Q: What does DFT-PBEsol give for substitutional N on the O site (NO) in rutile (titanium(IV) oxide) (1 in every 16 substituted)?
A: The ΔE_sub is 5.0 eV.

As measured, Mo0.5W0.5Se2 (monolayer, P63/mmc) has an optical gap of 1.57 eV (monolayer, 300 K, photoluminescence).
Q: What does DFT-HSE06 give for neutral Mo on the W site (MoW) in WMoSe4 [P-6m2, No. 187] (+0.75% biaxial strain in the (0001) plane, 24-atom supercell)?
A: The calculated largest spacing between adjacent energy levels near the Fermi level is 1.267 eV and the calculated HOMO-LUMO energy gap ΔEHL is 1.267 eV.

Q: What does PET-OMAD-S+D3(BJ) (machine-learned potential) give for Sb8Se5S7 [Pm, No. 6]?
A: The shear modulus (VRH average) is 21.52 GPa, the aggregate Young's modulus Y (VRH) is 55.03 GPa, the Γ-point frequency of the computational cell's topmost phonon branch is 294.2 cm^-1, the ΔE_mix vs. Pnma Sb2Se3 and Pnma Sb2S3 is 5.854 meV/atom and the isotropic Poisson ratio (VRH) is 0.279.

Task: estimate the DFT-PBEsol result for a (11-20)-oriented TaGe2Sb surface [R3m, No. 160] (3.7 Å thin film).
Answer: E_surf 0.9 J/m2

Task: estimate the RPBE result for a free-standing 2D crystal of TiSnS4 [P2/m, No. 10] (thickness of 2 layers) (remark: doubtful).
Answer: WF 6.1 eV

Q: What does DFT-PBEsol give for substitutional S on the Cl site (SCl) in Ac2O2BrCl [P4mm, No. 99] (1 in every 4 substituted)?
A: The ΔE_sub is 3.0 eV.

Task: estimate the DFT-r2SCAN result for Y2GeSiO7 [Cm, No. 8].
Answer: electron band mass 0.49 m0

Task: estimate the PBE+U result for the (100) surface of Zn2SeS [Pmn21] (7.8 Å film).
Answer: VBM depth below vacuum 6.1 eV

Q: What does DFT-PBE give for a (001)-oriented WMo2 surface [Fmmm, No. 69] (13.3 Å thin film)?
A: The WF is 4.5 eV.

Q: What does DFT-PBE give for the (110) surface of AuGa2 [Fm-3m] (8.8 Å film)?
A: The E_surf is 0.7 J/m2.

Q: What does DFT-r2SCAN give for a (010)-oriented Nb2CN surface [C2/m, No. 12] (7.9 Å thin film) (remark: doubtful: it includes the strain energy of another functional's geometry)?
A: The E_surf is 2.8 J/m2.

Experimentally, NaFe4Sb12 (Im-3) has a = 9.177 Å (filled skutterudite).
Task: estimate the DFT-PBEsol result for NaFe4Sb12 [Im-3].
Answer: a-axis lattice constant 9.074 Å